First-principles data

With PBE, we obtain for FeICl2 (space group C2) a cell volume per atom of 42 Å³/atom.

With PBEsol, we obtain for Li3BaMg (space group Cm) a cell volume per atom of 28 Å³/atom.

With r2SCAN, we obtain for RbTaS3 (space group P63mc) a cell volume per atom of 27 Å³/atom.

With r2SCAN, we obtain for ZrNiSi (space group P-62m) a cell volume per atom of 15 Å³/atom.

With r2SCAN, we obtain for C15 Ir₂Zr a cell volume per atom of 17 Å³/atom. Experimentally, Ir2Zr (Fd-3m) has a volume of 16.61 Å³/atom (diffraction).

With r2SCAN+rVV10, we obtain for cryolite-type ScNa₃Cl₆ a cell volume per atom of 23 Å³/atom.

With PBE, we obtain for Mg₅B₂O₆I₄ (space group P2, No. 3) a cell volume per atom of 26 Å³/atom.

With r2SCAN, we obtain for MoTiH₄ (space group R3̄m, No. 166) a cell volume per atom of 7 Å³/atom.

With r2SCAN, we obtain for Hg₂PtCaSr₄ (space group Fmmm, No. 69) a cell volume per atom of 34 Å³/atom.

Calculations on WTlCsO₄ (space group P3m1, No. 156) with HSEsol yield a cell volume per atom of 21 Å³/atom.

With r2SCAN+rVV10, we obtain for WVBa₂O₆ (space group Fm3̄m, No. 225) a cell volume per atom of 13 Å³/atom.

Calculations on VCoB8 (space group P2/m) with r2SCAN yield a cell volume per atom of 7 Å³/atom.

With r2SCAN, we obtain for OsCa₂H₆ (space group Fm3̄m, No. 225) a cell volume per atom of 10 Å³/atom.

With r2SCAN, we obtain for VNi2 (space group Fd-3m) a cell volume per atom of 12 Å³/atom. As measured, VNi2 (Immm) has a volume of 11.57 Å³/atom (diffraction).

With r2SCAN, we obtain for Cu₄BaGe₄ (space group I4/m, No. 87) (no spin) a cell volume per atom of 18 Å³/atom.

With HSE06+D3, we obtain for LuOCl (space group Pmmn) a cell volume per atom of 20 Å³/atom.

Calculations on V₅C₄P (space group P6̄m2, No. 187) with PBE yield a cell volume per atom of 10 Å³/atom.

Calculations on RuK₂SbO₆ (space group R3̄, No. 148) with r2SCAN yield a cell volume per atom of 15 Å³/atom.

Calculations on Ti₂CuKS₄ (space group R3̄m, No. 166) (no spin) with r2SCAN yield a cell volume per atom of 18 Å³/atom.

Calculations on 1T-TiTe2 (space group P-3m1) with r2SCAN+rVV10 yield a cell volume per atom of 27 Å³/atom. In experiments on it, the volume is 26.76 Å³/atom (diffraction).

Calculations on ErS₂ (space group P2₁/c, No. 14) with PBEsol yield a cell volume per atom of 19 Å³/atom.

With r2SCAN+rVV10, we obtain for Cd₂CsSe₃ (space group P2₁, No. 4) a cell volume per atom of 32 Å³/atom.

With r2SCAN+U+rVV10, we obtain for Fe₂Cs₃Cl₉ (space group P3̄m1, No. 164) a cell volume per atom of 28 Å³/atom. As measured, Fe2Cs3Cl9 (P63/mmc) has a volume of 28.79 Å³/atom (diffraction).

With r2SCAN, we obtain for FeV2Se4 (space group P2/m) a cell volume per atom of 20 Å³/atom.

Calculations on thortveitite-type Lu₂Si₂O₇ with r2SCAN yield a cell volume per atom of 13 Å³/atom. Experiment gives it a volume of 12.51 Å³/atom (293 K, diffraction).

With r2SCAN+rVV10, we obtain for Al₃NaP₂Se₂ (space group P4̄m2, No. 115) a cell volume per atom of 23 Å³/atom.

Calculations on ReFePb₂O₆ (space group I4/mmm, No. 139) with r2SCAN+U yield a cell volume per atom of 13 Å³/atom.

Calculations on Mg₂NaKH₆ (space group P3̄1m, No. 162) with HSE06 yield a cell volume per atom of 15 Å³/atom.

Calculations on Cs3NaAu4 (space group I-43m) with r2SCAN yield a cell volume per atom of 37 Å³/atom.

Calculations on CsSnSbSe3 (space group R3m) with r2SCAN+rVV10 yield a cell volume per atom of 35 Å³/atom.

Calculations on MnAgF₅ (space group C2/c, No. 15) with r2SCAN+U yield a cell volume per atom of 14 Å³/atom.

With r2SCAN+rVV10, we obtain for Hf₂ThTe₆ (space group R3̄, No. 148) a cell volume per atom of 34 Å³/atom.